Simulation summary

the learned potential PET-OMATPES, at its own relaxed structure and not DFT's run on Ni2ZnAs2 (P3m1, trigonal) finished: mean atomic volume of the MLFF-optimized structure = 14.34 Å³/atom, MLFF-predicted E_form after MLFF relaxation = -0.120 eV/atom, ML-potential decomposition energy (negative if stable, all structures relaxed with the same potential) = 166 meV per atom
the learned potential PET-MAD, at its own relaxed structure and not DFT's run on LaAu3 (Cmcm, orthorhombic) finished: mean atomic volume of the MLFF-optimized structure = 22.26 Å³/atom, MLFF-predicted E_form after MLFF relaxation = -0.692 eV/atom, ML-potential decomposition energy (negative if stable, all structures relaxed with the same potential) = 38 meV per atom
the learned potential PET-OMATPES, at its own relaxed structure and not DFT's run on Cu2SnO5 (P1, triclinic) finished: mean atomic volume of the MLFF-optimized structure = 11.74 Å³/atom, MLFF-predicted E_form after MLFF relaxation = -1.000 eV/atom, ML-potential decomposition energy (negative if stable, all structures relaxed with the same potential) = 83 meV per atom
the learned potential PET-MAD, at its own relaxed structure and not DFT's run on Nb2Pd (I4/mmm) finished: mean atomic volume of the MLFF-optimized structure = 16.93 Å³/atom, MLFF-predicted E_form after MLFF relaxation = -0.197 eV/atom, ML-potential decomposition energy (negative if stable, all structures relaxed with the same potential) = 32 meV per atom
the learned potential PET-MAD, at its own relaxed structure and not DFT's run on RbInGeCl6 (P-1, triclinic) finished: mean atomic volume of the MLFF-optimized structure = 29.06 Å³/atom, MLFF-predicted E_form after MLFF relaxation = -1.450 eV/atom, ML-potential decomposition energy (negative if stable, all structures relaxed with the same potential) = 13 meV per atom
the learned potential PET-MAD, at its own relaxed structure and not DFT's run on Ti3NbAs5 (Cmcm) finished: mean atomic volume of the MLFF-optimized structure = 18.62 Å³/atom, MLFF-predicted E_form after MLFF relaxation = -0.717 eV/atom, ML-potential decomposition energy (negative if stable, all structures relaxed with the same potential) = 201 meV per atom
the learned potential PET-MAD, at its own relaxed structure and not DFT's run on Hg4SiO4 (I-4, tetragonal) finished: mean atomic volume of the MLFF-optimized structure = 19.22 Å³/atom, MLFF-predicted E_form after MLFF relaxation = -1.165 eV/atom, ML-potential decomposition energy (negative if stable, all structures relaxed with the same potential) = 53 meV per atom
the learned potential PET-OMATPES, at its own relaxed structure and not DFT's run on Ti2TaVN6 (P-3, trigonal) finished: mean atomic volume of the MLFF-optimized structure = 13.12 Å³/atom, MLFF-predicted E_form after MLFF relaxation = -1.240 eV/atom, ML-potential decomposition energy (negative if stable, all structures relaxed with the same potential) = 141 meV per atom
the learned potential PET-MAD, at its own relaxed structure and not DFT's run on SrGeN2 (I-42d, tetragonal) finished: mean atomic volume of the MLFF-optimized structure = 14.36 Å³/atom, MLFF-predicted E_form after MLFF relaxation = -0.715 eV/atom, ML-potential decomposition energy (negative if stable, all structures relaxed with the same potential) = 29 meV per atom
the learned potential PET-OMATPES, at its own relaxed structure and not DFT's run on GdZn3O4 (P2_1/m, monoclinic) finished: mean atomic volume of the MLFF-optimized structure = 13.26 Å³/atom, MLFF-predicted E_form after MLFF relaxation = -2.107 eV/atom, ML-potential decomposition energy (negative if stable, all structures relaxed with the same potential) = 76 meV per atom
the learned potential PET-MAD, at its own relaxed structure and not DFT's run on Ga2Mo3N6 (Cmcm, orthorhombic) finished: mean atomic volume of the MLFF-optimized structure = 10.85 Å³/atom, MLFF-predicted E_form after MLFF relaxation = -0.480 eV/atom, ML-potential decomposition energy (negative if stable, all structures relaxed with the same potential) = 95 meV per atom
the learned potential PET-OMATPES, at its own relaxed structure and not DFT's run on MgHfMn2 (P3) finished: mean atomic volume of the MLFF-optimized structure = 16.98 Å³/atom, MLFF-predicted E_form after MLFF relaxation = -0.100 eV/atom, ML-potential decomposition energy (negative if stable, all structures relaxed with the same potential) = 15 meV per atom
the learned potential PET-MAD, at its own relaxed structure and not DFT's run on AlHfBO5 (P31) finished: mean atomic volume of the MLFF-optimized structure = 10.05 Å³/atom, MLFF-predicted E_form after MLFF relaxation = -3.097 eV/atom, ML-potential decomposition energy (negative if stable, all structures relaxed with the same potential) = 189 meV per atom
the learned potential PET-MAD, at its own relaxed structure and not DFT's run on trizirconium tetranitride (Zr3N4) (C2/m, monoclinic) finished: mean atomic volume of the MLFF-optimized structure = 12.24 Å³/atom, MLFF-predicted E_form after MLFF relaxation = -1.803 eV/atom, ML-potential decomposition energy (negative if stable, all structures relaxed with the same potential) = 21 meV per atom [measured: Zr3N4 (I-43d): volume = 10.94 Å³/atom (diffraction)]
the learned potential PET-MAD, at its own relaxed structure and not DFT's run on AuSe2 (C2/m) finished: mean atomic volume of the MLFF-optimized structure = 26.99 Å³/atom, MLFF-predicted E_form after MLFF relaxation = 0.016 eV/atom, ML-potential decomposition energy (negative if stable, all structures relaxed with the same potential) = 98 meV per atom
the learned potential PET-MAD, at its own relaxed structure and not DFT's run on Pd2B3 (Pmn2_1, orthorhombic) finished: mean atomic volume of the MLFF-optimized structure = 10.14 Å³/atom, MLFF-predicted E_form after MLFF relaxation = -0.003 eV/atom, ML-potential decomposition energy (negative if stable, all structures relaxed with the same potential) = 164 meV per atom
the learned potential PET-MAD, at its own relaxed structure and not DFT's run on GaNbO3 (R32, rhombohedral) finished: mean atomic volume of the MLFF-optimized structure = 10.64 Å³/atom, MLFF-predicted E_form after MLFF relaxation = -2.128 eV/atom, ML-potential decomposition energy (negative if stable, all structures relaxed with the same potential) = 253 meV per atom